According to r2SCAN, FeCo2PdN (P4/mmm) has a volume of 11.0 Å³ per atom.
At the MS1 level, ordered AlAs0.8Sb0.2 (I-4m2) (uniaxially strained by +0.5% along [001]) shows a volume of 24.5 Å³ per atom.
According to r2SCAN, rhombohedral KNbO3 (R3m) (+2% biaxial strain in the (0001) plane) has a volume of 13.4 Å³ per atom. As measured, unstrained KNbO3 (P4mm) has a volume of 12.98 Å³/atom (diffraction).
At the mBEEF level, LiScAuAl (F-43m) shows a volume of 16.3 Å³ per atom.
At the SOGGA11 level, Zr5Al (Cmmm) shows a volume of 22.1 Å³ per atom.
At the PBEsol level, La4SnGe3 (Cm) shows a volume of 27.3 Å³ per atom.
According to HSE06, Mg3PtZn3Ge2 (P-62m) has a volume of 17.5 Å³ per atom.
At the r2SCAN+SOC level, ordered Hg0.4Zn0.6S0.2Se0.8 (R3m) shows a volume of 24.5 Å³ per atom.
According to MACE-MPA-0 (machine-learned potential), ordered V2In0.5Ga0.5C (P-6m2) has a volume of 12.7 Å³ per atom.
At the PBEsol level, orthorhombic platinum monogermanide (-3% biaxial strain parallel to (001)) shows a volume of 15.8 Å³ per atom. As measured, unstrained PtGe (Pnma) has a volume of 16.08 Å³/atom (diffraction).
According to HSE06+D3(BJ), TaNb3Se2 (P4mm) (-3% biaxial strain in the (001) plane) has a volume of 16.5 Å³ per atom.
At the PBEsol level, Ag2CoBr4 (I-42m) shows a volume of 29.0 Å³ per atom.
At the r2SCAN level, Ca6AgAuAl4 (I4/mmm) shows a volume of 25.1 Å³ per atom.
At the PBEsol level, CdZn5O6 (P3m1) shows a volume of 12.4 Å³ per atom.
At the PBEsol level, Si3N (P6_322) shows a volume of 12.1 Å³ per atom.
At the WC level, PMCA CZTSe shows a volume of 23.4 Å³ per atom. As measured, Cu2ZnSnSe4 (I-42m) has a volume of 22.93 Å³/atom (diffraction).